EuIr4B4 (P42/n): calculated and measured properties

### Lattice constant a
| source | value | notes |
|---|---|---|
| PBE+U | 7.722 Å | calculated |
| expt. | 7.622 Å | diffraction |

### Lattice constant c
| source | value | notes |
|---|---|---|
| PBE+U | 3.975 Å | calculated |
| expt. | 3.977 Å | diffraction |

### Volume
| source | value | notes |
|---|---|---|
| PBE+U | 13.17 Å³/atom | calculated |
| r2SCAN meta-GGA | 12.89 Å³/atom | calculated |
| GGA-PBE | 13.05 Å³/atom | calculated |
| expt. | 12.84 Å³/atom | diffraction |